SnCe3La3Mg in P-4m2, tetragonal, +3% biaxial strain in the (110) plane by SevenNet-l3i5 (machine-learned potential) → mean atomic volume 31 Å^3/atom
Ni13Pd3 in P-6m2, hexagonal, at 5 GPa by MEAM (force field) → mean atomic volume 12 Å^3/atom
Re2Co2Pd2GaAl in P-4m2 by PBEsol → mean atomic volume 13 Å^3/atom
L12 trinickel aluminide, -2% biaxial strain in the (001) plane by PET-OMat-S (machine-learned potential) → mean atomic volume 11 Å^3/atom
AuPbBi in P3m1 by rSCAN → mean atomic volume 29 Å^3/atom
BaAuSn3 in I4mm, -3% biaxial strain in the (001) plane by r2SCAN → mean atomic volume 28 Å^3/atom [expt.: unstrained BaAuSn3 (I4mm): volume = 27.75 Å³/atom (293 K, diffraction)]
Ga4Pd2Sc in R-3m, rhombohedral by HSE12s → mean atomic volume 17 Å^3/atom
Zn2Mg in C2/c, monoclinic, +0.5% biaxial strain in the (001) plane by PET-OMAD-S (machine-learned potential) → mean atomic volume 16 Å^3/atom [expt.: unstrained Zn2Mg (P63/mmc): volume = 16.23 Å³/atom (diffraction)]
Ir3MoHf4 in I4/mmm, tetragonal by PBEsol → mean atomic volume 17 Å^3/atom
CaGaF5 in Immm by r2SCAN → mean atomic volume 14 Å^3/atom
C2H6Cl5TaTe in Cmc2_1, orthorhombic by rVV10 → mean atomic volume 17 Å^3/atom [expt.: volume = 17.25 Å³/atom (100 K, diffraction)]
rhodium in R-3m, rhombohedral, at 4.5 GPa by MACE-MPA-0 (machine-learned potential) → mean atomic volume 14 Å^3/atom [expt.: Rh (Fm-3m) at ambient pressure: volume = 13.75 Å³/atom (diffraction)]
Re3P in I-4 by PBEsol → mean atomic volume 14 Å^3/atom
strontium peroxide in I4/mmm, tetragonal, -2% uniaxial strain along [100] by MACE-MPA-0 (machine-learned potential) → mean atomic volume 15 Å^3/atom [expt.: unstrained SrO2 (I4/mmm): volume = 13.76 Å³/atom (diffraction)]
VPd3 in Pm-3m, +1.5% uniaxial strain along [001] by PBEsol → mean atomic volume 14 Å^3/atom [expt.: unstrained VPd3 (I4/mmm): volume = 14.34 Å³/atom (diffraction)]
BaAl2Hf2O8 in P-3 by PBEsol → mean atomic volume 17 Å^3/atom